Calculated properties

Heusler VFe2Ga by DFT-PBEsol => bulk modulus B0 248 GPa
TaZrN2 (P-62m) by DFT-PBEsol => bulk modulus B0 293 GPa
Ti3AlC (Pm-3m) by DFT-PBEsol => bulk modulus B0 164 GPa [measured: bulk modulus 140.4 GPa (powder)]
rock-salt ZrN (Fm-3m) by PET-OMAD-S (machine-learned potential) => bulk modulus B0 240 GPa [measured: bulk modulus 248 GPa]
Sc4InN5 (Immm) by PET-OMAD-S (machine-learned potential) => bulk modulus B0 197 GPa
Pt3Ni2Ag (P4/mmm) by PET-OMat-S (machine-learned potential) => bulk modulus B0 184 GPa
Sc2IrAg (P4/mmm) by DFT-PBEsol => bulk modulus B0 118 GPa
NbNi (P4/nmm) by hybrid DFT (HSE06) => bulk modulus B0 210 GPa
TaSiP (P4/nmm) by MACE-MPA-0 (machine-learned potential) => bulk modulus B0 154 GPa
Ru2Pt3Ag (P4/mmm) by DFT-PBEsol => bulk modulus B0 255 GPa
BeO (P42/mnm) by DFT (r2SCAN) => bulk modulus B0 209 GPa [measured: BeO (P63mc): bulk modulus 220.1 GPa (298 K, isothermal)]
Ta2MnVPt4 (Cmmm) by DFT-PBEsol => bulk modulus B0 260 GPa
Rb2BeO2 (Ibam) by BEEF-vdW => bulk modulus B0 24 GPa
ZrTaMo2 (Fm-3m) by PET-OMAD-S (machine-learned potential) => bulk modulus B0 173 GPa
Ni5GeAs (P4/mmm) by DFT-PBEsol => bulk modulus B0 198 GPa
MnPd5 (Cmmm) by DFT-PBEsol => bulk modulus B0 188 GPa